First-principles data

monoclinic C30H10F6N2O4S2 (space group #14), at 4 GPa by MACE-MPA-0+D3(BJ) (machine-learned potential) -> mean atomic volume 10 Å³/atom; vs experiment: C30H10F6N2O4S2 (P21/c) at ambient pressure: volume 11.15 Å³/atom (296 K, diffraction)
monoclinic Ba2Cl2OS (space group #5), on the lattice of Ca2SOCl2 by HSE12s -> calculated band gap Eg 3.4 eV